{"formula": "CN5Ti6", "sg": "C2/m", "xc": "DFT-PBEsol", "calculated band gap Eg [eV]": 0.0}
{"formula": "Si7C", "sg": "P-43m", "case": "N substituting for Si (next to 1 C), 1 in 28", "xc": "DFT-PBE", "remark": "doubtful: it includes the strain energy of another functional's geometry", "substitutional energy [eV]": -1.0}
{"formula": "(001)-oriented Hf2MoPb2Zr surface", "sg": "Immm", "case": "7.6 Å thick film", "xc": "DFT-PBEsol", "mean NN distance [Å]": 2.893, "slab thickness d between the centres of the outermost atoms [Å]": 5.073, "minimum nearest-neighbour distance [Å]": 2.797}
{"formula": "Ni2ZnCu", "sg": "Fm-3m", "xc": "DFT-PBEsol", "remark": "doubtful", "D(E) averaged from about 0.2 eV below to about 0.2 eV above EF [states/eV per atom]": 0.277}
{"formula": "Al3As2Sb", "sg": "P3m1", "case": "neutral As vacancy (site 1 of 4), 36-atom cell, from the pure elements", "xc": "PET-OMat-S (machine-learned potential)", "formation enthalpy [eV]": 3.8}
{"formula": "(100)-oriented AlAs2In2Sb surface", "sg": "Imm2", "case": "8.5 Å thick film", "xc": "DFT (r2SCAN)", "surface energy σ [J m-2]": 0.5}
{"formula": "YMn6Sn2Ge4", "sg": "P-6m2", "xc": "revPBE", "net spin moment [μB per atom]": 0.9}
{"formula": "(11-20)-oriented AgCo surface", "sg": "P-6m2", "case": "6.7 Å thick film", "xc": "WC", "net spin moment [μB per atom]": 0.8}
{"formula": "Bi2GeSb2Te7", "sg": "P3m1", "case": "Cl incorporated on the Te sublattice (site 2 of 7), 1 in every 21 substituted", "xc": "rev-vdW-DF2", "remark": "doubtful", "substitutional energy [eV]": -0.3}
{"formula": "As3Cl3Mn2P2", "sg": "P31m", "xc": "rev-vdW-DF2", "atomic volume [Å^3/atom]": 21}
{"formula": "rock-salt indium monophosphide", "xc": "revPBE", "atomic volume [Å^3/atom]": 22, "experimental value": "InP (F-43m): volume = 25.41 Å³/atom (diffraction)"}
{"formula": "(010)-oriented AsPTa2 surface", "sg": "Imm2", "case": "3.4 Å thick film", "xc": "DFT-PBE", "electron affinity χ [eV]": 4.7}
{"formula": "HfN3TiZr", "sg": "I4mm", "xc": "revTPSS", "remark": "doubtful: it includes the strain energy of another functional's geometry", "formation enthalpy [eV per atom]": -1.8}
{"formula": "(111)-oriented fcc cobalt metal surface", "case": "8.1 Å thick film", "xc": "DFT-PBE", "net spin moment [μB per atom]": 1.7}
{"formula": "BiLi2Rh4Zr", "sg": "R-3m", "xc": "PET-OMAD-S (machine-learned potential)", "bulk modulus B [GPa]": 146}
{"formula": "S2Se3Zn5", "sg": "I-4m2", "xc": "DFT-PBE", "lattice parameter a [Å]": 3.970, "c-axis length [Å]": 28.04, "ρ [g cm⁻³]": 4.718, "mean NN distance [Å]": 2.414, "minimum nearest-neighbour distance [Å]": 2.380}